Calculated properties

crystal	space group	system	observed	method	remark	result
SnGeO2	P4/nmm, No. 129	+3% (001) biaxial strain, out-of-plane dimension fixed	-	HSE06@PBE	-	calculated minimum direct band gap 2.551 eV
TiMo5	P4/mmm	-	-	PBE	-	V/N 15.8 Å³/atom
Al2B3N3P2	Cm	at 10 GPa	-	r2SCAN	-	V/N 9.6 Å³/atom
NbN	P63mc	-	NbN (δ, cubic, Fm-3m): band gap = 0 eV (a metal, no gap)	HSE06	-	calculated bandgap energy 0.00 eV
ReSb4	P-1, No. 2	-0.5% isotropic strain within the (100) plane	-	PET-OMat-S (machine-learned potential)	-	V/N 26.9 Å³/atom
wurtzite ZnO	P6_3mc, No. 186	under uniaxial strain of +1% in the [0001] direction	unstrained ZnO (P63mc): volume = 11.80 Å³/atom (diffraction)	PBE	-	V/N 12.5 Å³/atom
TiMoS3Se	P3m1	-	-	PBE+D3(BJ)	-	V/N 18.4 Å³/atom
InAlO3	P6_3/mmc, No. 194	-	-	PBEsol	-	lowest zone-centre optic mode frequency (negative when imaginary) 91.03 cm^-1; relative permittivity ε_r (electronic contribution, averaged over directions) 3.954; isotropically averaged refractive index n(λ → ∞) 1.988; birefringence (n_e − n_o) -0.051
La2O3	P6/mmm, No. 191	relaxed from P-62m	La2O3 (P-3m1): highest zone-centre phonon = 408 cm⁻¹ (single crystal, Raman spectroscopy)	PBE	without LO-TO splitting	top zone-centre optical mode 554 cm^-1
GeBiSbTe4	R3m, No. 160	-	-	LDA	doubtful: the gap is so narrow that the bands may be inverted	hole effective mass (harmonic mean over directions) 0.131 m₀
SnO	Pmn2_1, No. 31	+1% (010) biaxial strain, out-of-plane dimension fixed	unstrained SnO (P4/nmm): band gap = 0.7 eV (indirect, optical absorption)	HSE06@PBE	-	calculated bandgap energy 2.03 eV
Cs4ClBr3	Cmmm, No. 65	-1.5% isotropic strain within the (001) plane	-	PBE+D4	-	calculated minimum direct band gap 4.410 eV
NaScBi2Sb2	Amm2	-	-	PBE	-	V/N 28.2 Å³/atom
Bi2Sb2Se3Te3	R3m	+1% uniaxial strain along [1-100]	-	PBE+D3	doubtful: the gap is so narrow that the bands may be inverted	CBM effective mass 0.10 m₀
MoFe2B4	Immm, No. 71	-	-	r2SCAN	-	net spin moment 0.29 μB/atom
α-CaGe2	-	+1% isotropic strain within the (0001) plane	-	PBEsol	-	out-of-plane strain normal to (0001) -0.741 %